Simulation summary

* yttrium tantalate (YTaO₄) [P2₁/c]: PBE volume per atom 13.4 Å³/atom; vs expt.: YTaO4 (P2/c): volume 12.25 Å³/atom (diffraction)
* Sr₃Zn₆SbAs₅ [P31m]: PET-OMAD-S (machine-learned potential) volume per atom 22.6 Å³/atom
* Te₂MoO₉ [P3̄m1]: r2SCAN (remark: doubtful) reciprocal of the direction-averaged inverse hole effective mass 1.309 m_e
* ordered Ga₀.₅Al₀.₅N, (112̄0)-oriented film, t ≈ 8 Å, outermost Al atoms replaced with In: LDA CBM depth below vacuum 4.43 eV